crystal & symmetry & method & computed band gap [eV] & lab value \\
\hline
B₂₆O₄₀Pb & No. 5 & DFT-HSE06 & 4.6 & - \\
RbKS & Pnma & r²SCAN+rVV10 & 2.9 & - \\
NaSiBO4 & I-4 & DFT-r2SCAN & 6.6 & - \\
Al₃MgN₅Ti & No. 156 & DFT-HSE06 & 2.4 & - \\
AuBaC₄Rb & No. 160 & DD-r²SCANH with spin-orbit coupling & 5.0 & - \\
Ca₂NbO₆Y & No. 146 & r²SCANh & 5.5 & - \\
BaF₆Re & No. 148 & DFT-r2SCAN & 2.7 & - \\
Br₃I₅Nb₂ & No. 1 & DFT-HSE06 & 1.4 & - \\
CMn₂O₆Pb & No. 2 & r²SCAN+rVV10 & 1.3 & - \\
ZnAl2S4 & R3m & r²SCANh & 0.9 & ZnAl2S4 (spinel, Fd-3m): band gap = 3.42 eV \\
M-type LuTaO4 & C2/c & GW (G0W0 from r²SCAN) & 6.3 & - \\
ferroelectric lithium niobate & - & r²SCANh & 4.9 & band gap = 3.97 eV (optical absorption edge) \\